First-principles data

formula	symmetry	case	functional	bulk modulus B$_{0}$ [GPa]	experimental value
zinc-blende gallium bismuthide	-	-	PBE	37	-
Fe6GaSn	P-6m2	-	SevenNet-l3i5 (machine-learned potential)	130	-
BaZnPF	P4/nmm	-	PET-MAD-S 1.6+D3(BJ) (machine-learned potential)	59	-
Hf3TaC4	Pm-3m	-	PBEsol	279	-
Bi	Im-3m	-	PBE	52	Bi (trigonal, R-3m): bulk modulus = 32.5 GPa (single crystal, 300 K, Reuss value derived from single-crystal elastic constants)
AsPTe3	C2/m	-	PBE+D3(BJ)	36	-
TlBiS2	P63/mmc	on the lattice of TlInS2	PBEsol	71	unstrained TlBiS2 (R-3m): bulk modulus = 37.6 GPa
In$_{3}$GaAs$_{4}$	P$\bar{4}$3m, No. 215	-	PBE	51	-
MgCdZn$_{6}$S$_{8}$	P$\bar{4}$2m, No. 111	-	PBE	66	-
F6 Na2 Th1	P$\bar{6}$2m	-	PBEsol	55	-
Au (gold)	Fm$\bar{3}$m, No. 225	-	PBEsol	175	bulk modulus = 171.7 GPa (cubic, 298 K, adiabatic)
Al$_{2}$PAs	P$\bar{4}$m2, No. 115	-	LDA	81	-
CsBr (cesium bromide)	Pm$\bar{3}$m, No. 221	same cell size and shape as CsCl	PBE+D3(BJ)	26	unstrained CsBr (CsCl type, Pm-3m): bulk modulus = 15.5 GPa (mean cation polyhedral modulus, equals crystal's by symmetry)
NbMo	Pm$\bar{3}$m, No. 221	-	PET-OMat-S (machine-learned potential)	211	-
CaSnTi2O6	Pmm2	-	MACE-MPA-0 (machine-learned potential)	74	-
Zr$_{3}$NiSi$_{4}$	Pm, No. 6	-	PET-OMat-S (machine-learned potential)	115	-
MgNb$_{2}$O$_{6}$ (magnesium niobate)	Cmmm, No. 65	-	MACE-MPA-0 (machine-learned potential)	154	-
Pt$_{3}$Pd$_{5}$	Cmm2, No. 35	-	MACE-MPA-0 (machine-learned potential)	188	-
Hf$_{2}$Zr$_{3}$NbN$_{6}$	P3m1, No. 156	-	PET-OMat-S (machine-learned potential)	247	-
V$_{2}$STe$_{2}$	P3m1, No. 156	-	MACE-MPA-0 (machine-learned potential)	52	-
LaFe$_{5}$	P6/mmm, No. 191	-	PET-OMat-S (machine-learned potential)	91	-
Au$_{2}$In$_{3}$Sb	R3m, No. 160	-	PET-OMAD-S (machine-learned potential)	71	-
cubic titanium monoboride	-	same cell size and shape as TiC	MACE-MPA-0 (machine-learned potential)	346	-
FeAsI	Pmn21	-	SevenNet-0 (machine-learned potential)	117	-
PbHgTe$_{2}$	R$\bar{3}$m, No. 166	-	optB88-vdW	40	-
HfZr$_{2}$TiN$_{4}$	Cccm, No. 66	-	PET-MAD-S 1.6 (machine-learned potential)	220	-
Ga$_{4}$PAsSb$_{2}$	P3m1, No. 156	-	PBEsol	61	-
PtAl$_{7}$	Pmmm, No. 47	-	EAM (force field)	85	-
wurtzite cadmium telluride	-	-	PBE	37	CdTe (F-43m): bulk modulus = 42.4 GPa
Ge3Hf3N8	Imm2	-	PET-MAD-S 1.6 (machine-learned potential)	182	-
Ca$_{3}$PbF$_{8}$	Pm$\bar{3}$m, No. 221	-	SevenNet-0 (machine-learned potential)	74	-
FeAs$_{2}$ (iron diarsenide)	Pnnm, No. 58	same cell size and shape as RuAs$_{2}$	LDA	89	-